Computed values

AM05 run on carlinite (dithallium sulfide) finished: a-axis lattice constant = 12.285 Å, unit cell dimension c = 18.589 Å [measured: a = 12.2, c = 18.17 Å (distorted anti-CdI2 type, synthetic)]
PBE0 run on brownmillerite Sr2Co2O5 [Ima2, no. 46] finished: E_form = -2.08 eV atom⁻¹
DFT-LDA run on sapphire (aluminum(III) oxide) finished: E_form = -3.42 eV atom⁻¹ [measured: formation enthalpy -1675.7 kJ/mol (rhombohedral, 298 K)]
vdW-DF-cx run on blue vitriol (CuSO4·5H2O) finished: local spin moment on Cu = 0.69 μB
PET-OMat (a learned potential that was trained on PBE), at its own relaxed structure and not DFT's run on tetragonal trinickel phosphide (Ni3P) [I-4, no. 82] finished: E_form = -0.45 eV atom⁻¹ [measured: formation enthalpy -50.2 kcal/mol, or -0.544 eV/atom (298 K)]
r2SCANh run on orthorhombic dipotassium peroxide (K2O2) [Cmce, no. 64] finished: volume = 18.7 Å^3/atom [measured: volume 19.10 Å³/atom (diffraction)]
HSEsol run on xenotime terbium(III) phosphate finished: E_form = -3.29 eV atom⁻¹ [measured: formation enthalpy -1969 kJ/mol, or -3.401 eV/atom (powder, 298.15 K, oxide-melt solution calorimetry)]
r2SCAN+D4 run on monoclinic lanthanum oxysulphate (La2O2(SO4)) [C2/c, no. 15] finished: a-axis lattice constant = 14.370 Å, lattice parameter b = 4.274 Å, unit cell dimension c = 8.360 Å, interaxial angle β = 107.03 ° [measured: a = 14.362, b = 4.288, c = 8.391 Å (single crystal, single-crystal diffraction, on the paper's own axes)]